First-principles data

[LAK] K2TiBr6 (potassium titanium bromide) (I4/m) (remark: doubtful): harmonic mean of the directional hole effective masses = 1.617 m0
[r2SCAN+D3(BJ)] WS2 (tungsten sulfide) (P-6m2), (0001) biaxial strain, ε_∥ = +1.5%, ε_⊥ = 0: harmonic mean of the directional hole effective masses = 0.659 m0, strain energy per atom = 7.549 meV/atom, average of the two in-plane principal stresses (tension taken as positive) = 4.351 GPa [experiment: WS2 (single layer, P63/mmc): hole mass = 0.4 m_e (monolayer, film, 110 K, ARPES)]
[vdW-DF2] C10H4Cl2N4Se4 (P2_1/c) (remark: doubtful): harmonic mean of the directional hole effective masses = 2.217 m0
[r2SCAN+rVV10] Pb2ZrTiO6 (lead zirconium titanium oxide) (Pmm2), ε_biax = -1.5% in the (001) plane (remark: doubtful): harmonic mean of the directional hole effective masses = 0.519 m0
[MGGAC] Mg4Mo3WN8 (Imm2), -3% biaxial strain in the (001) plane: harmonic mean of the directional hole effective masses = 0.374 m0
[rVV10] C6H6N2O2Te (P-1), (001) biaxial strain, ε_∥ = +2%, ε_⊥ = 0: harmonic mean of the directional hole effective masses = 2.430 m0, strain energy per atom = 0.857 meV/atom, average of the two in-plane principal stresses (tension taken as positive) = 0.556 GPa
[vdW-DF-cx] SbCl5 (P6_3/mmc), P = 1 GPa (remark: doubtful): harmonic mean of the directional hole effective masses = 3.704 m0
[GLLB-SC] PbFBr, nanosheet (remark: doubtful): harmonic mean of the directional hole effective masses = 1.027 m0
[PBEsol+D3] K5AgO2Se (P4/mmm), -2% uniaxial strain along [001] (remark: doubtful): harmonic mean of the directional hole effective masses = 1.993 m0
[DFT (LDA)] K2MnCl4Br2 (I4/mmm), under uniaxial strain of +1.2% in the [001] direction (remark: doubtful): harmonic mean of the directional hole effective masses = 1.189 m0
[PBEsol+D3(BJ)] SiC (P3m1), under uniaxial strain of +1% in the [1-100] direction: harmonic mean of the directional hole effective masses = 0.575 m0 [experiment: unstrained SiC (6H, P63mc): hole mass = 1 m_e]
[DFT-PBEsol] wurtzite GaP (P63mc), +1.5% shear strain between [1-100] and [0001]: harmonic mean of the directional hole effective masses = 0.257 m0, strain energy per atom = 0.595 meV/atom, shear stress = 0.640 GPa [experiment: unstrained GaP (F-43m): hole mass = 0.6 m_e (single value)]
[LAK] GaBr2 (C2/m), at 1.5 GPa: harmonic mean of the directional hole effective masses = 0.896 m0, median photon energy of the optical transitions = 7.487 eV
[r2SCAN+D3(BJ)] GaAlTe3 (gallium aluminum telluride) (Cmc2_1): harmonic mean of the directional hole effective masses = 0.544 m0, median photon energy of the optical transitions = 4.186 eV
[hybrid DFT (HSE06)] K4ThS4 (potassium thorium sulfide) (C2/m) (remark: doubtful): harmonic mean of the directional hole effective masses = 1.687 m0
[DFT (r2SCAN)] Mg2Cd3S3Te2 (R3m): harmonic mean of the directional hole effective masses = 0.366 m0, modulus of rigidity (Hill average) = 16.17 GPa, Young's modulus (Voigt–Reuss–Hill average) = 43.68 GPa, elastic stiffness coefficient c11 = 75.61 GPa, elastic stiffness coefficient c12 = 36.70 GPa
[HLE16] AuAlS2 (gold aluminum sulfide) (P4_2/m): harmonic mean of the directional hole effective masses = 1.482 m0
[DFT (LDA)] C22H24S4 (P-1): harmonic mean of the directional hole effective masses = 2.200 m0
[vdW-DF2] GaBN2 (P-4m2), uniaxially strained by +2% along [110], zero transverse strain (remark: doubtful: the result may have an error that comes from the set-up or the analysis): harmonic mean of the directional hole effective masses = 0.594 m0
[DFT (LDA)] Ga2Ti2O7 (gallium titanium oxide) (C2/m): harmonic mean of the directional hole effective masses = 1.759 m0
[LDA (VWN)] Li2ThBi2 intermetallic (P-3m1), P = 1 GPa: harmonic mean of the directional hole effective masses = 0.272 m0
[DFT (r2SCAN)] Cs4Ag2PAs (Amm2): harmonic mean of the directional hole effective masses = 1.167 m0
[DFT (r2SCAN)] Ba3In4O9 (barium indium oxide) (R32) (remark: doubtful): harmonic mean of the directional hole effective masses = 1.594 m0
[DFT-PBEsol] trirutile MgTa2O6, uniaxially strained by +3% along [110], zero transverse strain: harmonic mean of the directional hole effective masses = 2.172 m0, strain energy per atom = 11.68 meV/atom, σ_uniaxial (tensile > 0) = 10.54 GPa